| Compound | Space group | Case | Method | Remark | Result | measured |
|---|---|---|---|---|---|---|
| PtCrO2 | C2/m, #12 | +3.6% [001] uniaxial strain | PBEsol | - | net magnetization 0.0 μB/atom | - |
| CuGaO2 | Cmc21, #36 | under an applied pressure of 5 GPa | LDA | - | volume 11 Å³ per atom | CuGaO2 (R-3m) at ambient pressure: volume = 11.32 Å³/atom (diffraction) |
| Al4Ga2PNAs4 | C222, #21 | - | SevenNet-0 (machine-learned potential) | - | volume 20 Å³ per atom | - |
| 2H-AgInO2 | P63/mmc | -3% biaxial strain in the (0001) plane | PBE | - | strain energy per atom 17.25 meV per atom; average in-plane stress (tensile positive) -6.068 GPa | - |
| Ba2FeNbO6 | P4/mmm | P4/mmm order with 67% unlike pairs | r2SCAN | - | net magnetization 0.5 μB/atom | - |
| CdNiSi2O6 | C2/c, #15 | - | PBE | - | average of the 8 shortest interatomic distances from the Cd site 2.559 angstrom | - |
| beta-quartz GeO2 | - | - | MACE-MPA-0+D3(BJ) (machine-learned potential) | - | enthalpy of formation -1.7 eV per atom | GeO2 (phase not stated): formation enthalpy = -535 kJ/mol |
| chalcopyrite MgSiAs2 | I-42d, #122 | - | r2SCAN | - | volume 23 Å³ per atom | - |
| ZnSc2O4 | Fd-3m | - | MACE-MPA-0 (machine-learned potential) | - | volume 12 Å³ per atom | - |
| ω-Ti | - | ε_biax = +0.8% in the (11-20) plane | LDA | - | out-of-plane strain normal to (11-20) -0.634 % | - |
| BaPd2Bi2 | P4/mmm, #123 | - | PBEsol | - | crystallographic density Dx 9.581 g/cc; mean NN distance 2.945 angstrom; cell parameter a 4.586 angstrom; cell length c 6.331 angstrom; average of the 6 shortest interatomic distances from the Bi site 2.907 angstrom | - |
| Sr5V3Cr2O15 | P-3m1 | - | PBE+U | - | volume 12 Å³ per atom | - |
| ordered Si0.375Ge0.625 | P-43m, #215 | ε_biax = +1% in the (001) plane, all other strains zero | Tersoff (force field) | - | strain energy per atom 2.591 meV per atom; average in-plane stress (tensile positive) 1.878 GPa | - |
| GeHfO4 | P-6m2, #187 | - | HSE06@PBE | - | calculated band gap Eg 6.0 eV | - |
| VWC2 | P-6m2, #187 | - | SevenNet-l3i5 (machine-learned potential) | - | enthalpy of formation 0.0 eV per atom | - |
| Ni | - | - | PBE | - | net magnetization 0.6 μB/atom | saturation moment per atom = 0.61 μB (fcc) |
| MgO | Fm-3m | - | r2SCAN | - | ⟨ε∞⟩ 2.997 | electronic permittivity = 2.95 (square of refractive index) |
| ordered Ga0.25Al0.75P0.25As0.75 | Cm, #8 | +1.6% [010] uniaxial strain | PET-MAD-S 1.6 (machine-learned potential) | - | volume 22 Å³ per atom | - |
| Mo3FeN4 | P2/m, #10 | -1.5% [010] uniaxial strain | PBE | - | volume 10 Å³ per atom | - |
| VC | Fm-3m, #225 | lattice fixed to that of TiC | PBE | - | bulk modulus B0 179 GPa | - |
| Ni6Si2Ge | P-6, #174 | under an applied pressure of 20 GPa | PW91 | - | electronic density of states near the Fermi level (within about 0.2 eV) 0.394 states/eV per atom | - |
| PbZn3Te4 | P3m1 | - | PBE | - | crystallographic density Dx 5.681 g/cc; mean NN distance 2.734 angstrom; cell parameter a 4.408 angstrom; cell length c 15.87 angstrom; average of the 4 shortest interatomic distances from the Pb site 3.155 angstrom | - |
| In2TeS | R-3m | - | PBEsol | doubtful: it includes the strain energy of another functional's geometry | enthalpy of formation -0.3 eV per atom | - |
| CoCuSn2 | P-6m2, #187 | -1% [11-20] uniaxial strain | LDA | - | volume 17 Å³ per atom | - |